crystal, symmetry, method, result, experiment
HfN, P6_3/mmc, DFT-r2SCAN, average volume per atom 11.6 A^3/atom, HfN (Fm-3m): volume = 11.53 Å³/atom (diffraction)
GeSb2O5, Cmc2_1, DFT-HSE06, calculated E_g^dir 3.64 eV; calculated E_g (with SOC) 3.63 eV; calculated density 5.57 g/cm³; energy above the lowest-energy combination of other phases 64 meV atom⁻¹, -